Task: estimate the r²SCAN result for cubic Zr₉Co₇In₁₄ (Fm-3m).
Answer: heat of formation -0.34 eV/atom

Task: estimate the r²SCAN result for tetragonal lithium iron arsenide (LiFeAs) (P4/nmm).
Answer: heat of formation -0.49 eV/atom

Task: estimate the r²SCAN result for monoclinic Ag₂Nb₄O₁₁ (Cc).
Answer: net magnetization 0.00 μB per atom

Task: estimate the r²SCAN result for orthorhombic Dy₂Tl (Pmmn).
Answer: atomic volume 27.8 Å^3/atom
In the lab, Dy2Tl (P63/mmc) shows a volume of 26.98 Å³/atom (diffraction).

Task: estimate the r²SCAN+rVV10 result for tetragonal ZrTa₂N (P4/nmm).
Answer: signed spin polarisation of the current (majority +, minority −) 0.00 %, v_F (rms) 4.47 10⁵ m/s, ħω_p (minimum over directions) 3.85 eV, resistivity × mean free path (ρλ) 11.4 10⁻¹⁶ Ω m², resistivity times electron mean free path along the axis where the product is smallest 10.3 10⁻¹⁶ Ω m² and ρ_0λ along the worst transport axis 14.5 10⁻¹⁶ Ω m²

Task: estimate the r²SCAN result for tetragonal mercuric oxide.
Answer: G 12 GPa and Young's modulus 36 GPa

Q: What does r²SCAN+U give for Li5NiMn2O8 (C2/m)?
A: The atomic volume is 8.2 Å^3/atom.

Task: estimate the r²SCAN+U result for the rhombohedral MgMnO₃ (0001) surface (R-3).
Answer: valence band maximum below the vacuum level 5.84 eV

Task: estimate the HSE06 result for cubic strontium titanate (Pm-3m) (remark: without LO-TO splitting).
Answer: highest phonon wavenumber at q = 0 (without LO–TO splitting) 536 cm^-1
Measurements on it find a highest zone-centre phonon of 546 cm⁻¹ (cubic perovskite, earlier experimental reports).

Task: estimate the r²SCAN result for monoclinic Cu₂Al₂TeS₃ (C2).
Answer: lattice contribution to the thermal conductivity along a at 300 K (Boltzmann transport, r2SCAN functional) 6.31 W m-1 K-1, b-axis lattice thermal conductivity at 300 K from the Boltzmann transport equation with r2SCAN 5.01 W m-1 K-1, lattice thermal conductivity along the c axis at 300 K (BTE, r2SCAN) 5.94 W m-1 K-1, r2SCAN BTE mean free path Λ_50 at 50% thermal conductivity accumulation at 300 K 169.3 nm, isotope-pure κ_ph at T = 300 K, averaged over directions (BTE, r2SCAN) 5.79 W m-1 K-1 and four-phonon contribution to the total scattering rate of heat-carrying phonons at 300 K (BTE, r2SCAN) 12.5 %

Task: estimate the r²SCAN result for the Heusler Ni₂MnGe (111) surface.
Answer: surface energy σ 1.76 J m⁻²

Task: estimate the TASK result for RbSnP (P63mc).
Answer: calculated energy gap 1.83 eV

Task: estimate the r²SCAN result for Cu2Ga2TeS3 (C2).
Answer: lattice contribution to the thermal conductivity along a at 300 K (Boltzmann transport, r2SCAN functional) 8.46 W m-1 K-1, b-axis lattice thermal conductivity at 300 K from the Boltzmann transport equation with r2SCAN 6.90 W m-1 K-1, lattice thermal conductivity along the c axis at 300 K (BTE, r2SCAN) 8.17 W m-1 K-1, r2SCAN BTE mean free path Λ_50 at 50% thermal conductivity accumulation at 300 K 187.1 nm, isotope-pure κ_ph at T = 300 K, averaged over directions (BTE, r2SCAN) 7.95 W m-1 K-1 and four-phonon contribution to the total scattering rate of heat-carrying phonons at 300 K (BTE, r2SCAN) 11.9 %

Q: What does r²SCAN+U+rVV10 give for RbMoBr3Cl3 (Cm)?
A: The heat of formation is -1.06 eV/atom.

Q: What does HSE06 give for chalcopyrite BeGeAs₂?
A: The electron Fermi-surface complexity factor calculated with the HSE06 hybrid functional is 1.8, the m_e* (HSE06, lightest direction) is 0.31 m₀, the maximum eigenvalue of the electron effective mass tensor at the HSE06 level is 0.59 m₀, the minimum vertical separation between the two lowest conduction bands near the CBM (HSE06) is 0.00 eV, the assured electron Fermi-surface complexity factor N_v*K* at the HSE06 level is 1.8 and the assured conduction-band density of states effective mass at the HSE06 level is 0.55 m₀.

Task: estimate the r²SCAN's bands fitted to HSE06's (with spin-orbit coupling) result for cubic ordered Cd₀.₇₅Zn₀.₂₅Se (P-43m).
Answer: energy gap E_g of the band structure used, at the HSE06+SOC level 1.56 eV

Task: estimate the optB86b-vdW result for monoclinic bismuth disulfide (BiS₂) (C2/m).
Answer: calculated density 6.34 g/cm³ and signed distance to the hull of all other phases (positive above) 5 meV per atom

Q: What does r²SCAN give for Pd2AgGa (P4/mmm)?
A: The calculated density is 10.66 g/cm³, the signed distance to the hull of all other phases (positive above) is 30 meV per atom, the E_coh is 3.93 eV/atom and the N(E_F) is 0.28 per eV per atom.

Task: estimate the PBEsol result for cubic Ni₇Ir (Fm-3m).
Answer: G 110 GPa and Young's modulus 286 GPa

Q: What does r²SCAN+rVV10 give for Ti5NbC5 (C2/m)?
A: The atomic volume is 11.2 Å^3/atom.

Q: What does the bands' velocities (r²SCAN, with PBEsol's spin-orbit correction) give for tetragonal Hf₄PdAg (P4/mmm)?
A: The plasma frequency ω_p (r²SCAN, with any spin-orbit correction) is 3.57 eV.

Q: What does r²SCAN give for orthorhombic Pr₂Au₃In₅ (Cmc2₁)?
A: The calculated density is 10.18 g/cm³, the signed distance to the hull of all other phases (positive above) is -8 meV per atom and the N(E_F) is 0.40 per eV per atom.

Task: estimate the PBEsol result for cubic Mn₃ZnN (Pm-3m).
Answer: heat of formation -0.27 eV/atom

Q: What does r²SCAN give for monoclinic Cu₂Ga₂Te₃S (C2)?
A: The heat of formation is -0.41 eV/atom.